DFT results

Formula, Space group, System, Method, Remark, Highest-frequency Γ mode without LO–TO splitting [cm^-1], experimental value
Hg3Mg2S4Se, R3m, -, DFT (r2SCAN), without LO-TO splitting, 362, -
Mn2CaAs2, P-3m1, -, hybrid DFT (HSE06), not the ground state; without LO-TO splitting, 217, -
In3Rh2, P-3m1, -, hybrid DFT (HSE06), without LO-TO splitting, 196, -
Ta2Se3, P2_1/m, -1.2% biaxial strain in the (100) plane, MACE-MPA-0 (machine-learned potential), without LO-TO splitting, 241, -
w-BN, -, +2.25% shear strain between [1-100] and [11-20], DFT (LDA), without LO-TO splitting, 1139, "unstrained BN (hexagonal, P63/mmc): highest zone-centre phonon = 1370 cm⁻¹ (Lorentz oscillator parameters from literature infrared data)"
Ni2Pt2Cr, C2/m, on the lattice of WPt2Ni2, DFT (r2SCAN), without LO-TO splitting, 238, -
PdPtHf4, P4/mmm, -1.2% uniaxial strain along [001], DFT (r2SCAN), without LO-TO splitting, 178, -
Sc2PbSnO6, R3, +2% biaxial strain in the (0001) plane, hybrid DFT (HSE06), without LO-TO splitting, 644, -
ZnCuCoZr, F-43m, -, DFT-PBEsol, without LO-TO splitting, 229, -
GdAgO, P4/nmm, -, DFT (r2SCAN), without LO-TO splitting, 517, -
NbBiO4, P2/c, on the lattice of InNbO4, DFT (r2SCAN), without LO-TO splitting, 808, "unstrained NbBiO4 (Pnna): highest zone-centre phonon = 894 cm⁻¹ (powder, Raman scattering at room temperature)"
Ca2Ti2SnSiO10, C2, +1.5% biaxial strain in the (010) plane, DFT-PBEsol, without LO-TO splitting, 902, -
Cu2As, Fm-3m, on the lattice of Rh2As, hybrid DFT (HSE06), without LO-TO splitting, 209, -
AlCu2Ti, Fm-3m, +1.6% biaxial strain in the (001) plane, HISS, without LO-TO splitting, 314, -
Au2Zr3Hf, P4mm, -, PET-OMAD-S (machine-learned potential), without LO-TO splitting, 200, -
Bi4Sb2Se3, P-3m1, on the lattice of Bi4As2Se3, DFT (LDA), without LO-TO splitting, 171, -